Formula, Symmetry, Case, Method, Volume per atom [Å3/atom], experiment
rhombohedral ScAlO3, "R3m, no. 160", -, SevenNet-0 (machine-learned potential), 10.6, "ScAlO3 (Pnma): volume 9.30 Å³/atom (293 K, diffraction)"
tetragonal TiCoCuNi, "P4mm, no. 99", -, PBEsol, 11.8, -
orthorhombic NaNbV2O8, "Pmmn, no. 59", -, PBE+U, 13.4, -
tetragonal LaBiAl2O6, "I-42m, no. 121", -, r2SCAN, 10.8, -
B2 CoAl, Pm-3m, -, MACE-MPA-0 (machine-learned potential), 11.6, -
Mn5Si3-type Y5Si3, -, under uniaxial strain of -1.5% in the [0001] direction, PET-OMAD-S (machine-learned potential), 23.6, -
monoclinic ordered NaBiS1.5Te0.5, "Cm, no. 8", under uniaxial strain of +0.8% in the [100] direction, PET-OMat-S (machine-learned potential), 26.9, -
Pd2HgAg, C2/m, -, PET-OMat-S (machine-learned potential), 17.3, -
epsilon-CoSi, -, -, GFN1-xTB (tight binding), 11.5, -
tetragonal AlBP2, "P-4m2, no. 115", -, LDA, 15.4, -
BaCaTi2O6, Fm-3m, -, PBEsol, 12.0, -
cubic Co, "Fm-3m, no. 225", -, PBEsol, 10.4, volume 11.13 Å³/atom (diffraction)
MgZnO2, P-4m2, -, PBEsol, 11.9, -
trigonal TiO2, "P3221, no. 154", -, PBEsol, 19.7, TiO2 (P42/mnm): volume 10.40 Å³/atom (diffraction)
AuBeSb, P63mc, -, PET-MAD-S 1.6 (machine-learned potential), 20.5, -
orthorhombic Li5PS4Cl2, "Amm2, no. 38", (001)-plane biaxial strain: -1%, r2SCAN, 18.2, -
cubic ordered Sn0.5Si0.5O2, "F-43m, no. 216", -, r2SCAN, 22.2, -
cubic Hf4Ni7Ge6, "Im-3m, no. 229", -, PET-OMat-S (machine-learned potential), 14.5, -
Li2SnMoO6, R-3, -3% biaxial strain in the (0001) plane, PET-OMAD-S (machine-learned potential), 10.1, -
rhombohedral GeSc2Se2Te2, "R3m, no. 160", pressure: 3 GPa, PBE+D3(BJ), 24.4, -
tetragonal ordered Mg1.5Cd1.5As2, "P-42m, no. 111", -, PET-OMat-S (machine-learned potential), 25.6, -
orthorhombic InAuO, "Cmme, no. 67", -, MACE-MPA-0 (machine-learned potential), 21.6, -
monoclinic ordered In0.25Ga0.25Al0.5As0.75Sb0.25, "P21, no. 4", pressure: 1.5 GPa, PET-MAD-S 1.6 (machine-learned potential), 25.1, -
tetragonal Co3Cu, "I4/mmm, no. 139", (110)-plane biaxial strain: -0.8%, MEAM (force field), 11.3, -